Simulation summary

crystal  space group  system  method  remark  result  measured
PbAl2Fe3  P-6m2  -  DFT (LDA)  -  total magnetic moment per atom 0.91 Bohr magnetons per atom  -
Mg3Sr2O5  Immm  -  DFT-r2SCAN  -  formation energy -2.81 eV per atom  -
MgSiP2  Pna21  -  DFT-PBEsol  -  lowest zone-center optical phonon frequency (negative if imaginary) 85.68 cm⁻¹  -
ZnSc6GeN8  P-42m  -  evGW0@PBEsol  -  calculated energy band gap 2.93 eV  -
A15 AuNb3  -  +1% biaxial strain in the (110) plane  vdW-DF3-opt2  -  electronic density of states near the Fermi level (within about 0.2 eV) 1.432 states/eV per atom; energy relative to the unstrained structure 2.739 meV per atom; mean in-plane stress (negative in compression) 2.567 GPa  -
AgGe2SiP4  Fmm2  -  DFT-PBEsol  -  formation energy -0.02 eV per atom  -
CuAg  P63/mmc  -  M06-SX  -  calculated energy band gap 0.00 eV  -
monoclinic barium bismuthate  C2/m  -1% biaxial strain in the (001) plane  DFT-r2SCAN  without LO-TO splitting  maximum zone-center phonon frequency (no LO-TO splitting) 526 cm⁻¹  unstrained BaBiO3 (monoclinic distorted perovskite, C2/m): highest zone-centre phonon 570 cm⁻¹ (Raman scattering)
Sn2PbSiO8  C2/m  -  DFT-PBEsol  -  average volume per atom 11.3 A^3/atom  -
CdSiP2  I-42d  -  r2SCAN+D3(BJ)  -  average volume per atom 20.9 A^3/atom  -
Rb2CdF2Br2  I4/mmm  on the lattice of Rb2CdF2Cl2  rev-vdW-DF2  -  calculated lowest direct bandgap 3.216 eV  -
ordered Ga0.2Al0.8N  R3m  at 4 GPa  DFT-r2SCAN  -  calculated energy band gap 3.46 eV  -
NbSiAs  P4/nmm  on the lattice of NbSiSb  r2SCAN+SOC  -  calculated energy band gap 0.00 eV  unstrained NbSiAs (P4/nmm): band gap 0 eV (a metal, no gap)
GaScCs2Te4  C2  -  DFT-r2SCAN  -  formation energy -1.17 eV per atom  -
Al2Ga3N2P3  I-4m2  -  DFT-PBEsol  -  bulk modulus B0 113 GPa  -
Y2SeH4  R-3m  -  DFT-HSE06  -  average electron effective mass 0.51 m_e  -